DFT results

## CaYIr$_{4}$ [F$\bar{4}$3m, #216], +1% biaxial strain in the (001) plane
GGA-PBEsol results
lowest optical phonon at the zone centre (negative if imaginary): 68.25 cm⁻¹

## NaHfZrN3 [C2/m]
HSE results
remark: doubtful: it includes the strain energy of another functional's geometry
energy of mixing from NaHf2N3 and NaZr2N3 in the P-3m1 structure: 0.455 meV/atom

## Li$_{2}$GaBSe$_{4}$ [I$\bar{4}$, #82]
MACE-MPA-0 (machine-learned potential) results
remark: without LO-TO splitting
highest zone-center phonon: 522 cm-1

## HfRuCuSi$_{2}$ [I$\bar{4}$m2, #119]
GGA-PBEsol results
lowest optical phonon at the zone centre (negative if imaginary): 118.3 cm⁻¹

## AlSiCN [P3m1, #156], +1.5% biaxial strain in the (11-20) plane
DFT-LDA results
computed smallest direct gap: 4.005 eV

## NaInAs$_{2}$O$_{7}$ [C2, #5]
HSE results
computed smallest direct gap: 4.660 eV

## Ti$_{2}$NbAlC$_{2}$ [P6$_{3}$mc, #186]
PET-OMat-S (machine-learned potential) results
remark: without LO-TO splitting
highest zone-center phonon: 652 cm-1

## Rb$_{2}$CuBr$_{3}$Cl [Amm2, #38], on the lattice of Rb2AgBr3Cl
MS-B86bl results
largest spin moment on one atom: 0.489 μB

## CaZn$_{3}$SeTe$_{3}$ [R3m, #160], -0.8% biaxial strain in the (0001) plane
r2SCAN+D3(BJ)-ATM results
computed band gap: 1.83 eV

## Hf$_{3}$MnO [Pm$\bar{3}$m, #221]
PBEsol+SOC results
magnetic moment: 0.51 μB/atom

## Ge$_{4}$RuP$_{4}$ [P1, #1], -3% biaxial strain in the (001) plane
r²SCAN results
energy relative to the unstrained cell: 25.01 meV/atom
mean in-plane stress, positive in tension: -7.637 GPa

## ordered Ba$_{0.5}$Sr$_{0.5}$O$_{2}$ [Cmmm, #65]
HSE results
computed band gap: 4.24 eV

## Ba2CdSb2 [Cmc21]
B3LYP+SOC results
computed band gap: 1.16 eV

## CaC2-type strontium dicarbide, -4.5% biaxial strain in the (001) plane
HSE results
lattice constant a: 3.926 Å
lattice constant c: 6.853 Å
density: 3.510 g/cm³
mean distance to the nearest neighbour: 1.767 Å
shortest distance from C to its first shell of neighbours: 1.250 Å
longest distance from C to its first shell of neighbours: 1.250 Å
expt.: unstrained SrC2 (tetragonal, I4/mmm): a = 4.11, c = 6.68 Å, density 3.2 g/cm³

## manganese gallate [P$\bar{3}$m1, #164]
vdW-DF2 results
remark: not the ground state; doubtful: it includes the strain energy of another functional's geometry
formation energy: -1.86 eV/atom

## PbC$_{2}$Si$_{5}$ [Cm, #8]
r2SCAN+SOC results
density of states within about 0.2 eV of the Fermi level: 0.264 states/eV per atom

## wolframite-type nickel molybdate
PBEsol+SOC results
remark: not the ground state
magnetic moment: 0.33 μB/atom

## Ag$_{2}$CdGeS$_{2}$Te$_{2}$ [C2, #5]
DFT-LDA results
remark: doubtful: the gap is so narrow that the bands may be crossed or inverted
computed band gap: 0.03 eV

## Pb$_{2}$ZnSnTe$_{4}$ [R$\bar{3}$m, #166]
r²SCAN results
density of states within about 0.2 eV of the Fermi level: 0.048 states/eV per atom

## SnSSe [P2$_{1}$/m, #11]
rev-vdW-DF2 results
formation energy: -0.37 eV/atom

## Sn$_{2}$Si$_{3}$C$_{4}$Ge [R3m, #160]
HSEsol results
computed band gap: 0.00 eV

## SrCd$_{4}$ [I4/mmm, #139]
HSE results
bulk modulus: 37 GPa

## Mn$_{2}$CoGa [F$\bar{4}$3m, #216], +2.4% biaxial strain in the (001) plane
GGA-PBEsol results
remark: doubtful
magnetic moment: 0.50 μB/atom
expt.: unstrained Mn2CoGa (F-43m): saturation moment per atom 0.505 μB (polycrystal, SQUID magnetometry at 5 K in 5 T)

## B1 indium monoselenide, +1% uniaxial strain along [001]
DFT-LDA results
lowest optical phonon at the zone centre (negative if imaginary): 91.06 cm⁻¹

## SrSnF$_{6}$ [Fm$\bar{3}$m, #225]
r²SCAN results
volume: 21.0 Å³/atom

## RbCsAgAu$_{3}$P$_{2}$ [Cm, #8]
PET-OMat-S (machine-learned potential) results
transverse speed of sound in a polycrystal: 0.799 km/s
elastic Debye temperature: 83.29 K

## Mg$_{4}$ZnS$_{3}$Se$_{2}$ [R3m, #160], +1% biaxial strain in the (0001) plane
r²SCAN results
volume: 23.7 Å³/atom

## Y$_{2}$Sc$_{2}$GaN$_{5}$ [Immm, #71]
HSE results
formation energy: -1.45 eV/atom

## Ru$_{2}$Pt [I4/mmm, #139]
HSE03+SOC results
computed band gap: 0.00 eV

## baddeleyite-type hafnia
GGA-PBEsol results
computed smallest direct gap: 4.046 eV
expt.: smallest direct gap 5.61 eV (monoclinic, powder, 300 K, diffuse reflectance)

## ordered PbGe$_{1.5}$Si$_{1.5}$ [Pm, #6]
GGA-PBEsol results
formation energy: 0.24 eV/atom

## Zn$_{2}$HgAsI$_{3}$ [Pm, #6], +1.6% biaxial strain in the (010) plane
r²SCAN results
computed smallest direct gap: 1.163 eV